Calculated properties

According to MACE-MPA-0 (machine-learned potential), Co2NiSn (P4/mmm, No. 123) (remark: doubtful: it relaxed to a cell whose proportions differ from the given one's by over 8%) has a bulk modulus B_0 of 175 GPa. According to LDA, MgTiFe4 (F-43m, No. 216) has a bulk modulus B_0 of 194 GPa. At the SevenNet-l3i5 (machine-learned potential) level, Sc5PSe4 (I4/m, No. 87) shows a bulk modulus B_0 of 90 GPa. At the MACE-MPA-0+D3(BJ) (machine-learned potential) level, NaLi2Rh3Te6 (R-3, No. 148) shows a bulk modulus B_0 of 64 GPa. According to HSE06, α-CsPbBr3 has a bulk modulus B_0 of 20 GPa. Experimentally, CsPbBr3 (orange 3D perovskite, Pnma) has a bulk modulus of 15 GPa (single crystal, high-pressure single-crystal XRD). At the PBEsol level, Ba2GaNbO6 (P4/mmm, No. 123) shows a bulk modulus B_0 of 160 GPa. At the PBEsol level, LaPtSn2Si (I4mm, No. 107) shows a bulk modulus B_0 of 95 GPa. At the HSE06 level, MnFe2Si3 (Cmmm, No. 65) (remark: doubtful) shows a bulk modulus B_0 of 85 GPa.